First-principles data

formula; space group; functional; result; experiment
Na5Y4Si4O16F; I-4, #82; HSE06 hybrid DFT; "calculated Eg^dir 6.74 eV; calculated Eg (with SOC) 6.70 eV"; -
monoclinic SrBiO3; -; HSE06 hybrid DFT; calculated Eg^dir 2.03 eV; -
PbSn4Te5; R-3m, #166; HSE06 hybrid DFT; "calculated Eg^dir 0.36 eV; calculated Eg (with SOC) 0.00 eV"; -
Li2PdO3; C2/m; HSE06 hybrid DFT; calculated Eg^dir 3.39 eV; band gap 2.29 eV (UV-vis diffuse reflectance)
Mn(NO3)2; Pa-3; HSE06 hybrid DFT; calculated Eg^dir 4.32 eV; -
CaFe2O4-type SrY2O4; -; HSE06 hybrid DFT; "calculated Eg^dir 5.33 eV; ρ_calc 5.36 g/cm³; E_compound − E_competing phases 1 meV/atom"; band gap 6.1 eV (vacuum-ultraviolet reflectance), density 5.28 g/cm³ (ceramic, 298 K, bulk density of sintered sample, 98.8% dense)
Na2ZnSi2O6; Fdd2; HSE06 hybrid DFT; calculated Eg^dir 5.92 eV; -
Mg3Se2S; Cc; HSE06 hybrid DFT; "calculated Eg^dir 3.80 eV; ρ_calc 2.90 g/cm³; E_compound − E_competing phases 15 meV/atom"; -